Calculated properties

PET-OMat-S+D3(BJ) (machine-learned potential) predicts that ordered Cs0.5K0.5HF2 in I422 (+0.8% biaxial strain parallel to (001)) has an average volume per atom of 16.7 Å3/atom.
In the lab, MgCl2 (P-3m1) shows a volume of 22.68 Å³/atom (diffraction). PBE predicts that MgCl2 (magnesium chloride) in P4_2/mnm has an average volume per atom of 22.5 Å3/atom.
In experiments on LaTaO4 (Cmc21), the volume is 13.63 Å³/atom (diffraction). SevenNet-l3i5 (machine-learned potential) gives LaTaO4 in Cmc21 an average volume per atom of 14.1 Å3/atom.
TPSS predicts that CoPdPt2Ni4 in Pmmm has an average volume per atom of 12.4 Å3/atom.
vdW-DF2 predicts that Zn2SnSe2Te in P3m1 (external pressure of 1.5 GPa) has an average volume per atom of 28.5 Å3/atom.
PET-MAD-S 1.6+D3(BJ) (machine-learned potential) predicts that Ba2SnTiO6 in P4/mmm (at 6 GPa) has an average volume per atom of 12.9 Å3/atom.
MACE-MPA-0 (machine-learned potential) predicts that LiHTa2O6 in R3 (external pressure of 5 GPa) has an average volume per atom of 9.7 Å3/atom.
Measurements on unstrained Sb2S3 (Pnma) find a volume of 24.25 Å³/atom (diffraction). r2SCAN+D3(BJ) predicts that Sb2S3 in R-3m (+1.2% biaxial strain in the (0001) plane) has an average volume per atom of 24.5 Å3/atom.
PET-OMAD-S (machine-learned potential) predicts that SrAl2Si2 in P-3m1 (at 1.5 GPa) has an average volume per atom of 21.6 Å3/atom.
Experimentally, HfN (Fm-3m) has a volume of 11.53 Å³/atom (diffraction). r2SCAN gives rock-salt hafnium nitride in Fm-3m an average volume per atom of 11.6 Å3/atom.
r2SCAN gives Ga2NP in P3m1 an average volume per atom of 15.6 Å3/atom.
PET-OMAD-S (machine-learned potential) predicts that ordered Mg3P1.5As0.5 in R-3m has an average volume per atom of 21.8 Å3/atom.
PET-MAD-S 1.6+D3(BJ) (machine-learned potential) gives LaAgOSe in I4_1md (external pressure of 6 GPa) an average volume per atom of 18.6 Å3/atom.
r2SCAN+D3(BJ) predicts that MoReS4 in R3m (external pressure of 1.5 GPa) has an average volume per atom of 17.4 Å3/atom.
In experiments on unstrained CaMg2Sb2 (P-3m1), the volume is 28.51 Å³/atom (diffraction). PET-OMAD-S+D3(BJ) (machine-learned potential) predicts that CaMg2Sb2 in P-3m1 (-0.75% biaxial strain parallel to (0001)) has an average volume per atom of 26.1 Å3/atom.
MACE-MPA-0 (machine-learned potential) gives SnZn3Te4 in P4/mmm (external pressure of 1 GPa) an average volume per atom of 25.8 Å3/atom.
r2SCAN gives HfGe2Si3N8 in C2 (-2% biaxial strain parallel to (001)) an average volume per atom of 10.6 Å3/atom.
r2SCAN predicts that CdSn2O3 in C2/m (+2.4% uniaxial strain along [010]) has an average volume per atom of 18.0 Å3/atom.
r2SCAN gives PbZnTe2 in R-3m (external pressure of 1 GPa) an average volume per atom of 28.2 Å3/atom.
In experiments on unstrained ZrSi (Cmcm), the volume is 17.49 Å³/atom (diffraction). LDA predicts that ZrSi (zirconium monosilicide) in P6_3/mmc (-0.8% biaxial strain parallel to (0001)) has an average volume per atom of 19.5 Å3/atom.
Measurements on unstrained GaP (F-43m) find a volume of 20.24 Å³/atom (diffraction). CHGNet 0.3.0 (machine-learned potential) gives GaP (gallium phosphide) in R-3m (-1.6% biaxial strain parallel to (10-10)) an average volume per atom of 20.7 Å3/atom.
Measurements on unstrained Li9Ge4 (Cmcm) find a volume of 16.61 Å³/atom (diffraction). PET-MAD-S 1.6 (machine-learned potential) gives Li9Ge4 in P6_3/mmc (uniaxially strained by +1.2% along [0001]) an average volume per atom of 15.7 Å3/atom.
PET-OMat-S (machine-learned potential) predicts that FeNi2TeO6 in R3 (remark: not the ground state) has an average volume per atom of 11.0 Å3/atom.
SevenNet-0 (machine-learned potential) gives CSi11 in Pmm2 an average volume per atom of 18.4 Å3/atom.
Experimentally, ScAlO3 (Pnma) has a volume of 9.30 Å³/atom (293 K, diffraction). MACE-MPA-0+D3(BJ) (machine-learned potential) gives ScAlO3 (scandium aluminate) in I4/mcm an average volume per atom of 9.4 Å3/atom.
PBEsol gives Ni3Ag3Sn2 in P4mm (external pressure of 10 GPa) an average volume per atom of 14.4 Å3/atom.
PBE gives GeBiSbS4 in I-4m2 an average volume per atom of 24.2 Å3/atom.
r2SCAN gives Ge4C in I-4m2 an average volume per atom of 17.9 Å3/atom.
PBE gives Al2PAs in P3m1 (at 2 GPa) an average volume per atom of 21.6 Å3/atom.
LDA predicts that Bi2Sr2CdCu2O8 in I4/mmm has an average volume per atom of 13.5 Å3/atom.
Experiment gives TmHg (Pm-3m) a volume of 23.96 Å³/atom (diffraction). PBE predicts that TmHg in Pm-3m has an average volume per atom of 26.4 Å3/atom.
PET-OMAD-S (machine-learned potential) predicts that Ta2W in Fmmm (uniaxially strained by +1.5% along [100]) has an average volume per atom of 17.0 Å3/atom.